When the (100) surface of Zr2Au (space group I4/mmm) (5.0 Å film) is calculated with r2SCAN+rVV10 (remark: doubtful: it includes the strain energy of another functional's geometry), the surface formation energy is 2.08 J/m2.

When trigonal Al1 B1 N2(11-20) (space group P3m1) (10.0 Å thin film) is calculated with WC (remark: doubtful: it includes the strain energy of another functional's geometry), the surface formation energy is 1.10 J/m2.

When a freestanding sheet of Mo4 S6 Se1 Te1 is calculated with GFN1-xTB (tight binding), the CBM effective mass is 0.60 mₑ.

When hexagonal Ag1 Sc1 Sn1 (space group P-62m) is calculated with DFT-PBE, the cell volume per atom is 21.9 A^3/atom. As measured, it has a volume of 20.94 Å³/atom (293 K, diffraction).

When orthorhombic B3 N1 P2(100) (space group Imm2) (9.0 Å thin film) is calculated with revPBE, the E_vac − E_VBM is 5.57 eV.

When trigonal Ge3 Pb1(11-20) (space group P3m1) (6.3 Å thin film) is calculated with DFT-r2SCAN (remark: doubtful: it includes the strain energy of another functional's geometry), the surface formation energy is 0.69 J/m2.

When monoclinic KO₃Cl(010) (11.2 Å thin film) is calculated with BLYP, the E_vac − E_VBM is 6.65 eV.

When rhombohedral Al2 C1 S1(11-20) (space group R3m) (8.6 Å thin film) is calculated with DFT-PBE, the E_vac − E_CBM is 3.98 eV.

We ran MACE-MPA-0 (machine-learned potential) on tetragonal Nb1 O4 Ti1(100) (space group I-4m2) (3.9 Å thin film) and found that its surface formation energy is 0.65 J/m2.

We ran DFT-PBE on orthorhombic Ge1 Si1 Ti1 (space group F222) (remark: doubtful: it includes the strain energy of another functional's geometry) and found that its ΔHf is -0.44 eV atom⁻¹.

We ran MACE-MPA-0 (machine-learned potential) on monoclinic O2 P1 Se2 Ta1 (space group Pm) and found that its cell volume per atom is 21.7 A^3/atom.

When the (11-20) facet of hexagonal barium disilicide (BaSi₂) (space group P6/mmm) (8.2 Å thin film) is calculated with PBE+D3, the E_vac − EF is 3.25 eV.

We ran DFT-PBE on In_Ge (site 1 of 2) in orthorhombic Ge2 Hf1 O8 Si1 (space group Pmmm) (site fraction 1/6) (remark: doubtful: the moment doesn't fit the electron count, so bands are partly filled on this k-mesh) and found that its net spin magnetic moment per cell is 0.888 μB and its maximum site-projected spin moment is 0.189 μB.

We ran PBE+D3 on tetragonal Ag1 Li2 Sn2(001) (space group I4₁/amd) (14.9 Å thin film) and found that its DOS near EF (about ±0.2 eV) is 0.444 states/eV per atom.

When neutral V_Ge (site 2 of 5) in monoclinic Ge5 Si7 (space group Cm) (24 atoms/cell) is calculated with DFT-PBE, the average nearest-neighbor outward relaxation at the defect site is -0.053 Å and the largest atomic shift in the host crystal is 0.412 Å.

We ran rev-vdW-DF2 on Mo substituting for Ti in rock-salt TiC (space group Fm-3m) (1 in 16) (remark: doubtful: it includes the strain energy of another functional's geometry) and found that its substitution energy is 1.20 eV.

When anti-NiAs-type niobium nitride(10-10) (5.2 Å thin film) is calculated with DFT-PBE, the DOS near EF (about ±0.2 eV) is 0.774 states/eV per atom.

When InGaSe2 (space group R3m) is calculated with DFT (LDA) (remark: doubtful: the gap is so narrow that the bands may be inverted), the hole effective mass (harmonic mean over directions) is 0.092 mₑ.

When iron pyrite (FeS₂) is calculated with DFT (LDA), the calculated band gap Eg is 0.21 eV.

We ran DFT-PBEsol on Sn5Ge2Si3 (space group R3m) and found that its ΔHf is 0.16 eV atom⁻¹.

When chalcopyrite silver gallium sulfide(110) (space group I-42d) (6.1 Å thin film) is calculated with DFT-r2SCAN, the E_vac − E_VBM is 6.17 eV.

We ran vdW-DF-cx on a freestanding sheet of Bi1 Sb1 Se2 Te1 and found that its calculated widest DOS gap near the Fermi level EF is 0.950 eV and its calculated energy of the lowest unoccupied state relative to the highest occupied state is 0.950 eV.

When Co_Si (next to 1 Ge and 3 Si) in triclinic Ge1 Si1 (space group P-1) (site fraction 1/16) is calculated with DFT-r2SCAN, the maximum site-projected spin moment is 0.943 μB.

We ran DFT-PBEsol on neutral W_Mo in orthorhombic Mo1 Si4 W1 (space group Cmme) (36 atoms/cell) and found that its average nearest-neighbor outward relaxation at the defect site is 0.003 Å and its largest atomic shift in the host crystal is 0.004 Å.

We ran vdW-DF on N_O in cubic zirconium oxysulfide (ZrOS) (space group P2₁3) (doped with 12.5% nitrogen) and found that its net spin magnetic moment per cell is 0.939 μB and its maximum site-projected spin moment is 0.411 μB.

When tetragonal Al5 Cu4 Fe1(101) (space group P4/mmm) (5.7 Å thin film) is calculated with DFT (LDA) (remark: doubtful: it includes the strain energy of another functional's geometry), the surface formation energy is 1.99 J/m2.

We ran WC on neutral V_O (site 1 of 2) in tetragonal barium zirconate (BaZrO₃) (space group P4/mmm) (+1.5% biaxial strain in the (001) plane, 30-atom supercell) and found that its calculated widest DOS gap near the Fermi level EF is 2.402 eV and its calculated energy of the lowest unoccupied state relative to the highest occupied state is 0.000 eV. As measured, undoped BaZrO3 (Pm-3m) has a band gap of 4.93 eV (powder, diffuse reflectance).

We ran MS2 on neutral V_In in rhombohedral Ga1 In1 Te2 (space group R-3m) (28 atoms/cell) (remark: doubtful) and found that its DOS near EF (about ±0.4 eV) is 0.320 states/eV per atom.

We ran DFT-PBEsol on the (0001) surface of B6As (space group R-3m) (7.9 Å film) and found that its average distance from each atom to its closest neighbor is 1.745 Å, its slab thickness between the outermost nuclei is 6.414 Å and its shortest nearest-neighbor distance is 1.588 Å.

We ran RPBE on antifluorite lithium selenide(111) (17.4 Å thin film) and found that its E_vac − E_CBM is 1.09 eV.

When YScTa2O8 (space group P2) is calculated with DFT-PBEsol, the total (electronic + ionic) dielectric constant is 23.4.

When monoclinic Li2 N4 Na2 Nb1 Sc1 (space group Pm) is calculated with DFT-PBEsol, the ΔHf is -0.86 eV atom⁻¹.